At the DFT-PBEsol level, NaTiNBr (R3m) (+2% biaxial strain in the (11-20) plane) shows a strain perpendicular to the (112̄0) plane of -0.744 %.
At the DFT-PBE level, NaCuO (P4/mmm) shows an electron band mass of 0.54 m_e.
According to PET-MAD-S 1.6 (machine-learned potential), TaNbO₅ (P2/m) has an atomic volume of 13.8 Å³/atom.
According to DFT (r2SCAN), Ni₃Cu₃Al₂ (R3̄m) (cell parameters taken from Ni₃Cu₃Sn₂) has a near-Fermi-level density of states (DOS, window half-width ≈ 0.2 eV) of 0.527 states/eV per atom.
At the PET-OMAD-S (machine-learned potential) level, Al₈P₄Sb₃As (R3m) (-3% biaxial strain parallel to (0001)) shows an atomic volume of 22.8 Å³/atom.
According to DFT (r2SCAN), LuAgNb4O12 (P-1) has a calculated E_g (direct) of 2.638 eV.
At the r2SCAN+rVV10 level, HfMoSTe₃ (P3m1) shows a near-Fermi-level density of states (DOS, window half-width ≈ 0.2 eV) of 0.256 states/eV per atom.
At the DFT-PBEsol level, a two-dimensional crystal of FeCoO₄ (remark: doubtful) shows a shortest bond length from O to its first coordination sphere of 1.845 Å.
At the PET-OMat-S (machine-learned potential) level, InBN₂ (Pmmn) (remark: doubtful: it includes the strain energy of another functional's geometry) shows an E_form of -0.02 eV per atom.
At the DFT (r2SCAN) level, perovskite SrTaNO₂ (+4.5% biaxial strain parallel to (100)) shows an electron band mass of 0.39 m_e.
According to GW (G0W0 from PBE), Ru₄Ge₃Si (R3) (remark: doubtful: the step to a band edge, which was taken from another method's bands, may not hold here) has a calculated band gap E_g of 0.29 eV.
At the DFT (r2SCAN) level, Sr2TiRuO6 (P4/mmm) (+1.2% biaxial strain in the (100) plane) shows an atomic volume of 12.3 Å³/atom.
Experiment gives CuBr (F-43m) a hole mass of 1.4 m_e (from emission band temperature shift, exciton-electron collision emission). According to optB88-vdW, CuBr (Fm-3m) has a harmonic mean of the directional hole effective masses of 0.714 m_e, a Hill-averaged shear modulus G_H of 12.33 GPa, a Hill-averaged Young's modulus of 34.14 GPa, an elastic stiffness c11 of 71.93 GPa and an elastic stiffness c12 of 37.72 GPa.
Experimentally, unstrained ZrO2 (P21/c) has a volume of 11.70 Å³/atom (diffraction). At the DFT-PBEsol level, anatase-type ZrO₂ (-1.5% uniaxial deformation along [001]) shows an atomic volume of 14.1 Å³/atom.
At the DFT-PBEsol level, LiVF₃ (R3̄) (+1% biaxial (0001) strain at constant perpendicular cell length) shows a largest local spin magnetic moment μ_spin of 2.334 μ_B, a strain-induced change in total energy of 0.159 meV per atom and an avg. in-plane stress (+ = tension) of 1.191 GPa.
At the DFT-PBE level, La₂Co₂AlAs (P4mm) (+0.5% biaxial strain parallel to (001)) shows a net spin moment of 0.15 μB per atom.
According to DFT-PBEsol, In₃Ga₂As₂Sb₃ (Cm) has an E_form of -0.11 eV per atom.
According to DFT-PBE, SrCoOS (Pmmm) (remark: doubtful) has a net spin moment of 0.55 μB per atom.
According to DFT-PBEsol, CaCu₂S₂ (I4/mmm) has an atomic volume of 16.1 Å³/atom.
According to rev-vdW-DF2, TaP (I4₁md) has a frequency of the lowest Γ-point optical mode (negative values denote imaginary frequencies) of 138.8 cm^-1.
At the DFT-PBEsol level, Ag₂CuAl (P4/mmm) (at p = 16 GPa) shows a frequency of the lowest Γ-point optical mode (negative values denote imaginary frequencies) of 121.5 cm^-1.
Experiment gives YAlO3 (perovskite, Pnma) a density of 5.35 g/cm³ (from unit-cell volume). At the DFT-PBE level, YAlO₃ (R32) shows a density ρ of 4.677 g/cm³, a mean nearest-neighbour (NN) spacing of 2.025 Å, an a-axis lattice constant of 5.377 Å, a lattice constant c of 13.94 Å and a mean distance d_avg of the 6 nearest atoms from the Y site of 2.278 Å.
According to r2SCAN+D3(BJ), In₃PAs₂ (C2) (C2 configuration, 56% heteroatomic pairs) (remark: doubtful: it includes the strain energy of another functional's geometry) has an E_form of -0.37 eV per atom.
According to LCBOP (force field), a sheet of C (+2.4% uniaxial strain in its plane, at right angles to a shortest lattice vector) has a strain-induced change in total energy of 14.13 meV per atom and a σ_2D (uniaxial, tensile positive) of 7.084 N/m.
At the rSCAN level, PdAuSn8 (C222) (-0.8% biaxial strain in the (010) plane) (remark: doubtful) shows a strain-induced change in total energy of 0.931 meV per atom.
At the DFT (LDA) level, SnPbO₂ (Cm) (remark: doubtful) shows an electron band mass of 0.26 m_e.
According to PBE+D3(BJ), Ga4Se3S (P3m1) (+2% biaxial strain in the (0001) plane) has an atomic volume of 24.4 Å³/atom.
At the DFT-PBE level, Ir₂PtCoSi₄ (Pm) shows an E_form of -0.64 eV per atom.
In the lab, unstrained Mg2Ge (Fm-3m) shows a bulk modulus of 54.6 GPa (single crystal, from measured single-crystal elastic constants). At the PET-OMAD-S (machine-learned potential) level, antifluorite Mg₂Ge (Fm3̄m) (cell parameters taken from Mg₂Si) shows a bulk modulus B_0 of 53 GPa.
As measured, SiC (P63mc) has a band gap of 3.2 eV (2H). According to PBEsol+D3(BJ), wurtzite SiC has a calculated band gap E_g of 2.09 eV.
At the DFT-PBE level, Fe₅Co₃ (Cmmm) (+0.75% biaxial strain parallel to (001)) shows an atomic volume of 11.6 Å³/atom.
According to DFT (LDA), GeS₂ (I4̄2d) (cell parameters taken from SiS₂) has a mean nearest-neighbour (NN) spacing of 2.205 Å and a mean distance d_avg of the 4 nearest atoms from the Ge site of 2.205 Å.